Calculations on Fe$_3$C$_2$ (I4/mmm) with PBEsol yield a net moment of 0.78 μB per atom.
Calculations on Mn$_2$Fe$_3$ (Immm) with PBE (remark: doubtful) yield an energy of formation of 0.04 eV per atom.
Calculations on substitutional S on the N site (S$_{N}$) (site 5 of 6) in InGa$_3$Al$_2$N$_6$ (P3m1) (1/18 substitution) with PBE yield a lattice constant a of 3.260 Å, a lattice constant c of 16.23 Å, a mean distance from the doped site to its 4 nearest neighbours of 2.398 Å and a change in volume per atom of 3.249 %.
With PBEsol, we obtain for the CaCd$_2$P$_2$(11$\bar{2}$0) surface (P$\bar{3}$m1) (slab thickness = 4.3 Å) a calculated band gap of 1.17 eV. Experiment gives bulk CaCd2P2 (P-3m1) a band gap of 1.58 eV (powder, photoluminescence).
With PBEsol, we obtain for the (100) surface of rutile VO2 (P42/mnm) (4.5 Å film) a net moment of 0.33 μB per atom.
Calculations on the InBPSb(11$\bar{2}$0) surface (P3m1) (slab thickness = 3.9 Å) with PBE+D3 yield a calculated smallest direct gap of 1.033 eV.
Calculations on the HfTiC(11$\bar{2}$0) surface (R3m) (slab thickness = 4.8 Å) with PBEsol yield a surface energy of 3.00 J/m².
With MACE-MPA-0+D3(BJ) (machine-learned potential), we obtain for the zinc-blende MgSe(110) surface (F$\bar{4}$3m) (slab thickness = 12.6 Å) a surface energy of 0.65 J/m².
Calculations on La$_2$Pt$_3$AuSn$_2$Si$_2$ (C2) with PBE (remark: doubtful: it includes the strain energy of another functional's geometry) yield an energy of formation of -0.77 eV per atom.
Calculations on an atomically thin sheet of 2H-WTe$_2$ (number of layers: 3) with revTPSS yield an electron affinity of 3.75 eV.
With PBE, we obtain for In2GaAlO6 (Cm) (remark: doubtful) a hole mass (harmonic mean over directions) of 0.795 m_e.
Calculations on TaWMo2 (Fm-3m) with PBEsol (remark: doubtful: it includes the strain energy of another functional's geometry) yield an energy of formation of -0.13 eV per atom.
With r2SCAN, we obtain for substitutional In on the Nb site (In$_{Nb}$) in NbMoS$_4$ (P$\bar{6}$m2) (1/4 substitution) a density of states within about 0.4 eV of the Fermi level of 0.224 states/eV per atom.
Calculations on a sheet of MgAl2S4 (R-3m) (1 layer) with r2SCAN+D4 yield an electron affinity of 3.00 eV.
With r2SCAN, we obtain for a neutral Au-site vacancy (V$_{Au}$) in L12 Au$_3$Ag (32-atom host supercell) (remark: doubtful) a density of states within about 0.4 eV of the Fermi level of 0.255 states/eV per atom.
Calculations on In$_2$GeSiO$_7$ (Cm) with PW91 yield a calculated widest gap near the Fermi level of 2.555 eV and a calculated gap between filled and empty levels of 2.555 eV.
With PBEsol, we obtain for K$_2$FCl (Pma2) (remark: doubtful) a hole mass (harmonic mean over directions) of 5.573 m_e.
With SCAN, we obtain for the alpha-quartz GeO$_2$(0001) surface (P3$_2$21) (slab thickness = 9.5 Å) an ionization potential of 8.64 eV.
With LDA, we obtain for the ordered In$_{0.2}$Ga$_{0.4}$Al$_{0.4}$As(11$\bar{2}$0) surface (R3m) (slab thickness = 6.1 Å) an electron affinity of 4.93 eV.
Calculations on a neutral Hf-site vacancy (V$_{Hf}$) (next to 6 S) in ordered Hf$_{0.5}$Zr$_{0.5}$S$_{1.5}$Se$_{0.5}$ (P3m1) (36-atom cell, chemical potentials of the pure elements) with PET-OMAD-S+D3(BJ) (machine-learned potential) yield a defect formation energy of 7.38 eV.
Calculations on ordered Sc$_{0.5}$In$_{0.5}$N (R$\bar{3}$m) with PBE yield an energy of formation of -0.74 eV per atom.
With PET-OMat-S (machine-learned potential), we obtain for a neutral Ti-site vacancy (V$_{Ti}$) (site 1 of 3) in Ti$_5$Al$_2$C$_3$ (R$\bar{3}$m) (40-atom cell, chemical potentials of the pure elements) a defect formation energy of 7.14 eV.
With HSE06@PBE, we obtain for the (111) surface of cubic BaF2 (Fm-3m) (10.8 Å film) a calculated smallest direct gap of 8.045 eV. In the lab, bulk BaF2 (Fm-3m) shows a smallest direct gap of 11.0 eV (far-UV reflectance).
Calculations on substitutional Al on the Cd site (Al$_{Cd}$) (site 2 of 3) in Cd$_5$ZnSe$_6$ (R3) (1/10 substitution) with PBEsol yield a lattice constant a of 7.345 Å, a lattice constant c of 20.77 Å, a mean distance from the doped site to its 4 nearest neighbours of 2.451 Å and a change in volume per atom of -0.058 %.